Calculations on ZrSeS in Imma (on the lattice of SnSeS) with DFT-PBEsol yield a mean nearest-neighbour (NN) spacing of 2.602 Å and an average Zr-site bond length (6 nearest neighbors) of 2.625 Å.

With PET-OMat-S (machine-learned potential), we obtain for Al1 As4 In2 Sc1 in P3m1, No. 156 a ΔH_f of -0.42 eV/atom.

With DFT-PBEsol, we obtain for Co1 Cu1 in P-6m2, No. 187 ((11-20) biaxial strain, ε = -2.4%) an out-of-plane strain ε_⊥ for the (11-20) orientation of 2.526 %.

With DFT-PBEsol, we obtain for Al1 Cu1 Ni1 in I4mm, No. 107 ((100) biaxial strain, ε = +2%) a lattice parameter c of 8.440 Å, a density of 7.034 g/cc, a mean nearest-neighbour (NN) spacing of 2.454 Å, a minimum distance from Cu to its nearest neighbors of 2.500 Å and a first-shell Cu bond distance (max.) of 2.967 Å.

Calculations on Ca2 O5 Te1 in C2/c, No. 15 with DFT-PBE yield an effective mass of electrons of 0.47 m_e.

With DFT (LDA), we obtain for As1 In1 in P63mc, No. 186 (fixed InP cell) an elastic constant C33 of 156.1 GPa, an elastic constant C44 of 20.14 GPa, an isotropic Poisson ratio (VRH) of 0.382, a polycrystalline longitudinal sound velocity of 4.477 km/s, a transverse acoustic velocity v_T in polycrystalline form of 1.955 km/s and an elastic-constant Debye temperature T_D of 225.4 K. Experiment gives unstrained As1 In1 (F-43m) a Poisson's ratio of 0.3, a longitudinal speed of sound of 4.35 km/s and a transverse speed of sound of 2.35 km/s. Experiment gives unstrained As1 In1 (cubic, F-43m) a Debye temperature of 251 K.

Calculations on O4 V1 W1 in I-4m2, No. 119 (pressure: 5 GPa) with DFT-PBEsol yield a cell volume per atom of 10.0 Å3/atom.

With DFT-PBEsol, we obtain for Ge2 Sb1 Sc1 Te5 in Cm, No. 8 a ΔH_f of -0.37 eV/atom.

With DFT-PBEsol, we obtain for Ta2O5 in I4/mmm (at 5 GPa) a lattice parameter along the a axis of 5.228 Å, a lattice parameter c of 9.368 Å, a density of 5.732 g/cc, a mean nearest-neighbour (NN) spacing of 1.889 Å, a minimum distance from O to its nearest neighbors of 1.861 Å and a first-shell O bond distance (max.) of 1.910 Å. In the lab, Ta2O5 (β (orthorhombic)) at ambient pressure shows a density of 8.18 g/cm³ (296 K).

Calculations on Ca1 Mo1 O6 Sr2 in Fm-3m, No. 225 with hybrid DFT (HSE06) yield a theoretical minimum direct energy gap of 3.495 eV. Experimentally, Ca1 Mo1 O6 Sr2 (P21/c) has an optical gap of 2.7 eV (at room temperature, from the onset of optical absorption).

With GFN1-xTB (tight binding), we obtain for As2 Ga4 N1 P1 in I-4, No. 82 ((001) biaxial strain, ε = +1%) a cell volume per atom of 20.5 Å3/atom.

With DFT-PBEsol, we obtain for Ag9 Cu1 In2 Sn4 in Cm, No. 8 (+3% [100] uniaxial strain, lateral dimensions fixed) an electronic density of states near the Fermi level (within about 0.4 eV) of 0.295 states/eV per atom, a strain energy of 4.965 meV per atom and a uniaxial stress (tension positive) of 2.637 GPa.